Computed values

Calculations on C6 Y1 [Pm3̄m, cubic] (lattice fixed to that of YB₆) with r2SCAN meta-GGA yield a density of states N(E) averaged over approximately E_F ± 0.2 eV of 0.290 states/eV per atom.

Calculations on TiZn3 [Fm-3m] with r2SCAN meta-GGA yield a formation enthalpy of -0.1 eV/atom.

Calculations on BAlN2 [R3m] with PBEsol on HSE06 bands with spin–orbit coupling yield an orientation-averaged electron mobility at room temperature of 268.2 cm²/(V s), an in-plane (basal) electron mobility at room temperature of 218.8 cm²/(V s), a c-axis electron mobility μ_n (300 K) of 366.8 cm²/(V s), a Tr(μ_h)/3 at room temperature of 38.85 cm²/(V s), a hole mobility within the (001) plane at room temperature of 52.67 cm²/(V s) and a μ_h (∥ c, 300 K) of 11.22 cm²/(V s).

With RPBE, we obtain for CdHgSe2 [P3m1] (remark: doubtful: so small a gap may close between the k-points) a theoretical band gap E_g of 0.1 eV.

Calculations on B6 Ti1 V2 [R3̄m, rhombohedral] with DFT (PBEsol) yield a density of states N(E) averaged over approximately E_F ± 0.4 eV of 0.343 states/eV per atom, a Voigt–Reuss–Hill shear modulus of 262.4 GPa, an aggregate Young's modulus Y (VRH) of 603.2 GPa, an ω_max(Γ) of the simulation cell of 944.4 cm^-1, a ΔE_mix vs. P6/mmm TiB₂ and P6/mmm VB₂ of 4.352 meV per atom and a VRH Poisson's ratio of 0.149.

With DFT (PBE), we obtain for Ca2 N1 Sb1 Sr1 [P4/mmm, tetragonal] (remark: doubtful: the gap is so narrow that the bands may be inverted) a m_h* (harmonic average over directions) of 0.137 mₑ.

With DFT (PBEsol), we obtain for KSnBi [P63mc] a volumetric mass density of 5.380 g/cm^3, a mean NN distance of 3.186 Å, a lattice parameter a of 4.484 Å, a cell parameter along the c axis of 13.00 Å and a mean Bi-site bond distance (CN = 3) of 2.979 Å.

With r2SCAN meta-GGA, we obtain for As1 B1 Ga1 Sb1 [R3m, rhombohedral] ((0001) in-plane biaxial strain of +2.4%, no out-of-plane cell relaxation) a total energy per atom referenced to zero strain of 14.97 meV per atom and a mean in-plane stress σ_∥ (positive = tensile) of 4.597 GPa.

Calculations on Cu2 Sb2 Sr1 [P3̄m1, trigonal] with DFT (PBEsol) yield a density of states N(E) averaged over approximately E_F ± 0.2 eV of 0.437 states/eV per atom, an intraband plasma frequency ω_p (isotropic average) of 4.035 eV, a bare in-plane plasma frequency ω_p,ab of 4.150 eV, a ħω_p,c of 3.797 eV, a (ρλ)_avg over directions of 18.50 10⁻¹⁶ Ω m² and a basal-plane ρλ of 17.23 10⁻¹⁶ Ω m².

With DFT (PBEsol), we obtain for F2 In1 Na1 [R3̄m, rhombohedral] a volume of 15 Å³/atom.

In experiments on PtSn (P63/mmc), the volume is 19.91 Å³/atom (diffraction). With PET-MAD-S 1.6 (machine-learned potential), we obtain for NiAs-type PtSn a volume of 20 Å³/atom.

Calculations on B3N2P [I-4m2] with GFN1-xTB (tight binding) yield an elastic constant C33 of 535.2 GPa, an elastic constant C44 of 264.2 GPa, a VRH Poisson's ratio of 0.173, a calculated Vickers hardness (empirical relation) of 34.92 GPa, a polycrystalline longitudinal sound velocity of 13.43 km s⁻¹ and a transverse sound velocity v_t of the polycrystalline aggregate of 8.442 km s⁻¹.

With DFT (PBEsol), we obtain for cadmium diarsenide (CdAs₂) [I4₁22, tetragonal] (at a pressure of 1.5 GPa) (remark: without LO-TO splitting) a highest phonon wavenumber at q = 0 (without LO–TO splitting) of 258 cm^-1.

Measurements on HfZn2 (Fd-3m) find a volume of 16.34 Å³/atom (diffraction). With DFT-LDA, we obtain for cubic Laves phase HfZn₂ a volume of 15 Å³/atom.

With GFN1-xTB (tight binding), we obtain for ordered In₀.₅Al₀.₅P [P4̄m2, tetragonal] (+2.4% (100) biaxial strain) a total energy per atom referenced to zero strain of 10.30 meV per atom and a mean in-plane stress σ_∥ (positive = tensile) of 2.865 GPa.

With DFT (PBEsol), we obtain for ordered In₀.₅Ga₀.₅N [R3m, rhombohedral] (remark: without LO-TO splitting) a highest phonon wavenumber at q = 0 (without LO–TO splitting) of 649 cm^-1.